Simulation summary

Within PET-MAD-S 1.6 (machine-learned potential), Pb$_5$C$_3$Ge$_2$ (space group #156) is found to have a ΔE$_f$ of 1.08 eV per atom.

Within PBEsol+D3, Cd$_2$SSe (space group #115) (-1% uniaxial strain along [100]) is found to have a lowest zone-center optical phonon frequency (negative if imaginary) of 40.93 1/cm.

Within vdW-DF, Rb2SiF6 (space group Fm-3m) (-0.5% uniaxial strain along [111]) is found to have a total energy per atom referenced to zero strain of 0.057 meV/atom and a stress along the uniaxial loading direction (positive for tension) of -0.169 GPa.

CoNiSi2 (space group P4/mmm) (-3.6% biaxial strain in the (100) plane) was studied in GFN1-xTB (tight binding), where its cell volume per atom equals 11.8 Å3/atom.

Within r²SCAN, NaSn$_3$ (space group #221) (+1.2% uniaxial strain along [001]) (remark: doubtful) is found to have a mean carrier speed at the Fermi energy of 7.370 10⁵ m/s.

Within PET-OMAD-S (machine-learned potential), CaMg14Ta (space group P-6m2) is found to have a cell volume per atom of 22.4 Å3/atom.

MnPtAgPb (space group #216) was studied in LDA, where its cell volume per atom equals 17.1 Å3/atom.

HfSi5Ge6 (space group Cm) was studied in SevenNet-l3i5 (machine-learned potential), where its lowest zone-center optical phonon frequency (negative if imaginary) equals 53.13 1/cm.

TiIr$_4$Al (space group #216) was studied in r²SCAN, where its calculated energy gap equals 0.00 eV.

Within r2SCAN+D3(BJ), TaMo3S8 (space group P-6m2) is found to have a cell length a of 3.209 Å, a c-axis length of 24.54 Å, a ρ of 5.502 g cm⁻³ and an average nearest-neighbor distance of 2.417 Å.

Within r²SCAN, InGa5NAs5 (space group P3m1) is found to have a N(E) within ~0.4 eV of E$_F$ of 0.068 states/eV per atom.

Experimentally, SiS2 (Ibam) has a formation enthalpy of -0.8658 eV/atom (298 K). silicon disulfide (space group #205) was studied in PBE+D3(BJ), where its ΔE$_f$ equals -0.36 eV per atom.

InAl$_2$PAs$_2$ (space group #119) (at 0.5 GPa) was studied in PW91, where its m$_e$* equals 0.09 m0.

Within r2SCAN+rVV10, InSc3O6 (space group Cm) (+3.6% biaxial strain in the (010) plane, other dimensions held) is found to have a calculated E$_g$^dir of 3.697 eV.

Within GGA-PBE, cubic cadmium telluride (space group #216) (+2% biaxial strain in the (111) plane) is found to have a lowest zone-center optical phonon frequency (negative if imaginary) of 123.3 1/cm.

In experiments on KNbO3 (P4mm), the volume is 12.98 Å³/atom (diffraction). rhombohedral perovskite potassium niobate was studied in MACE-MPA-0+D3(BJ) (machine-learned potential), where its cell volume per atom equals 13.4 Å3/atom.